At the AM05 level, Y<sub>2</sub>Ni<sub>2</sub>SiTe (R3m) (-3% biaxial strain in the (0001) plane, other dimensions held) shows a calculated smallest direct gap of 0.750 eV. At the HSE06@PBE level, Al<sub>2</sub>AsSb (R3m) (-3% uniaxial strain along [0001]) shows a calculated smallest direct gap of 1.082 eV. According to PBE0@PBE, GeSiO<sub>4</sub> (P2<sub>1</sub>) (+0.8% uniaxial strain along [001]) has a calculated smallest direct gap of 6.886 eV. According to GW (G₀W₀@PBE), SnGe<sub>3</sub>Se<sub>4</sub> (Pm) has a calculated smallest direct gap of 1.128 eV. At the GFN1-xTB (tight binding) level, W<sub>4</sub>S<sub>3</sub>Se<sub>5</sub> (Cm) (-1.5% uniaxial strain along [010]) shows a calculated smallest direct gap of 1.610 eV. According to GW (G₀W₀@PBEsol), 3R-MoS<sub>2</sub> (R3m) (at 0.5 GPa) has a calculated smallest direct gap of 2.290 eV. According to revPBE, HgZnGa<sub>4</sub>S<sub>8</sub> (C2) (at 3 GPa) has a calculated smallest direct gap of 1.877 eV. At the HSE06 level, KAuH<sub>2</sub>O<sub>2</sub> (Pm) (on the lattice of KAgH2O2) shows a calculated smallest direct gap of 2.272 eV. At the HSE06@PBE level, CaF2 (Fm-3m) shows a calculated smallest direct gap of 9.791 eV. As measured, it has a smallest direct gap of 11.7 eV (fluorite, single crystal, Γ15-Γ1 interband transition, above exciton peak, reflection spectra). According to HSE06, TiO2 (P6222) has a calculated smallest direct gap of 5.161 eV. In experiments on TiO2 (anatase, I41/amd), the smallest direct gap is 3.5 eV. According to HSE06@PBE, Ta<sub>2</sub>O<sub>5</sub> (Cmmm) (+3% biaxial strain in the (001) plane, other dimensions held) has a calculated smallest direct gap of 4.516 eV. In experiments on unstrained Ta2O5 (Amm2), the band gap is 4.0 eV (powder, diffuse reflectance). At the HSE03 level, PtAs<sub>2</sub> (Pa-3) shows a calculated smallest direct gap of 1.192 eV.